MS2 predicts that Sc3BTl (Pm-3m) has a cell volume per atom of 20.5 A^3/atom. Experiment gives it a volume of 18.47 Å³/atom (diffraction).
PET-MAD-S 1.6 (machine-learned potential) gives orthorhombic Pb4SSe3 (Pmm2, no. 25) (starting from the Pm structure) (remark: doubtful: it includes the strain energy of another functional's geometry) a total-energy difference E − E_Pmm2 of -0.03 meV per atom.
MACE-MPA-0 (machine-learned potential) gives trigonal AlInN2 (P3m1, no. 156) a cell volume per atom of 13.2 A^3/atom.
GGA-PBE predicts that tetragonal C2Mn5ScSn2 (I4/mmm, no. 139) (-1.5% (110) biaxial strain) has a cell volume per atom of 14.1 A^3/atom.
SCAN predicts that rhombohedral Li8O6Zr (R-3, no. 148) has a computed electronic band gap of 5.60 eV.
GGA-PBEsol gives a two-dimensional crystal of AsP a lattice parameter a of 4.419 Å, a length of lattice vector b of 10.53 Å, an average nearest-neighbor distance ⟨d_NN⟩ of 2.294 Å, a separation of the outermost nuclei along the surface normal of 2.387 Å, a distance from phosphorus to the closest atom in its first coordination shell of 2.204 Å and a largest P–ligand distance in the first coordination shell of 2.381 Å.
PBEsol+D3 predicts that monoclinic In6N5P (Cm, no. 8) has an E_form of -0.13 eV/atom.
mBJ predicts that tetragonal InO6Sn2Ta (P4/mmm, no. 123) has a computed electronic band gap of 2.54 eV.
r²SCAN predicts that Li2TaNbO6 (P4/m) has a hole conductivity effective mass (directional harmonic mean) of 1.724 m_e.
GGA-PBE predicts that wurtzite GaN (P63mc, no. 186) (+3% equibiaxial strain in (11-20), other strain components zero) (remark: without LO-TO splitting) has an ω_max(Γ) of 603 cm⁻¹. Experimentally, unstrained GaN (P63mc) has a highest zone-centre phonon of 692 cm⁻¹ (300 K, inelastic x-ray scattering).
GGA-PBEsol gives tetragonal Hf2O8TiZr (P-42m, no. 111) (+1.5% (001) biaxial strain) a perpendicular strain ε_⊥ along the (001) normal of -1.015 %.
LDA predicts that monoclinic Bi4O12Ti3 (C2/m, no. 12) (-0.8% (001) biaxial strain) has a hole conductivity effective mass (directional harmonic mean) of 1.618 m_e.
GGA-PBE gives fluorite-type F2Pb (+1.2% (001) biaxial strain) an elastic strain energy of 1.635 meV per atom and a mean in-plane normal stress in the tension-positive convention of 1.259 GPa.
r²SCAN predicts that PtPdGeSi (Pmc21) has a largest Pt–ligand distance in the first coordination shell of 2.962 Å.
AM05 gives CoBi (P63/mmc) an E_form of 0.34 eV/atom.
PET-OMAD-S (machine-learned potential) gives orthorhombic NbRu3TaTi (Amm2, no. 38) (-3.6% equibiaxial strain in (010), other strain components zero) an elastic strain energy of 69.97 meV per atom and a mean in-plane normal stress in the tension-positive convention of -22.82 GPa.